DFT results

SeO₂ (selenious anhydride) [P2₁2₁2₁, orthorhombic] (P = 2 GPa) was studied in r2SCAN+D3(BJ), where its volume equals 13.4 Å3/atom. Experiment gives SeO2 (P42/mbc) at ambient pressure a volume of 14.65 Å³/atom (173 K, diffraction).
NdIrP [I41md] was studied in r²SCAN, where its net magnetic moment μ equals 1.04 μB per atom.
Ir4Cu3Al [I4/mmm] was studied in vdW-DF2, where its E_f equals -0.11 eV atom⁻¹.
Within r²SCAN, Cu₄Zn₂SiGeS₈ [Amm2, orthorhombic] is found to have a calculated bandgap energy of 1.01 eV.
Within rev-vdW-DF2, TaHf2SSe5 [Cm] is found to have a DOS within ~0.2 eV of EF of 0.329 states/eV per atom.
Within HSE06+D3, CO₂ (carbon dioxide) [Pbcn, orthorhombic] is found to have an electron effective mass m* of 0.71 mₑ.
Within DD-RSH-CAM, Ba₂GaO₃Br [P4/nmm, tetragonal] (lattice fixed to that of Ba₂InO₃Br) is found to have a calculated bandgap energy of 3.79 eV.
Within r²SCAN, ScPt₅In₂ [I4/mmm, tetragonal] (-1.5% (001) biaxial strain) is found to have a lattice strain perpendicular to the (001) planes of 1.854 %.
FrKNaSb [P-3m1] was studied in PET-MAD-S 1.6+D3(BJ) (machine-learned potential), where its E_f equals -0.55 eV atom⁻¹.
Ce₂IrGe [P2₁/m, monoclinic] was studied in SevenNet-0 (machine-learned potential), where its volume equals 23.8 Å3/atom.
Lu3Zn4Si2 [P-62m] was studied in PET-OMAD-S (machine-learned potential), where its E_f equals -0.58 eV atom⁻¹.
Within HSE06+D3, CIN [R3m] (at 1 GPa) is found to have a ΔV/V of -12.61 %.
Within LDA, Ca4Au4Si3Ge [R3] is found to have a volume of 21.5 Å3/atom.
C₄H₁₀Br₂CuN₁₀ [P1̄, triclinic] (P = 8 GPa) was studied in rVV10 (remark: without LO-TO splitting), where its highest-frequency Γ mode without LO–TO splitting equals 3301 1/cm.
TaNb₂MoS₈ [Pmm2, orthorhombic] was studied in HSE06+D3(BJ) (remark: doubtful: it includes the strain energy of another functional's geometry), where its E_f equals -1.18 eV atom⁻¹.
Within r²SCAN, BaLaS2F [P4/nmm] is found to have a volume of 26.1 Å3/atom.
TaMoS₂Se₂ [R3m, rhombohedral] was studied in r2SCAN+D3(BJ), where its E_f equals -0.98 eV atom⁻¹.
Ga₂AlPAs₂ [Imm2, orthorhombic] (-1% (010) biaxial strain) was studied in LDA, where its volume equals 21.3 Å3/atom.
Eu₂SiN₂O₂ [P3̄m1, trigonal] (lattice fixed to that of Eu₂CN₂O₂) was studied in PBEsol, where its DOS within ~0.2 eV of EF equals 1.450 states/eV per atom, its spin polarization ratio near the Fermi energy equals 98.15 % and its largest local magnetic moment (spin contribution) equals 5.982 μB.
Within PBEsol, Au₂In₂Te₃S [C2, monoclinic] is found to have a volume of 29.5 Å3/atom.
AlVTa₂O₈ [I4̄, tetragonal] was studied in r²SCAN, where its harmonic mean of the directional hole effective masses equals 4.643 mₑ and its largest local magnetic moment (spin contribution) equals 1.798 μB.
Within optPBE-vdW, Ca2AgBiS4 [P2/m] is found to have a harmonic mean of the directional hole effective masses of 0.574 mₑ.
Within LDA, MnNi₆Cu [P4/mmm, tetragonal] (remark: doubtful: it includes the strain energy of another functional's geometry) is found to have an E_f of 0.03 eV atom⁻¹.
Y₃LuC₃ [Cc, monoclinic] was studied in HSE06, where its calculated minimum direct energy gap equals 1.128 eV and its harmonic mean of the directional hole effective masses equals 0.238 mₑ.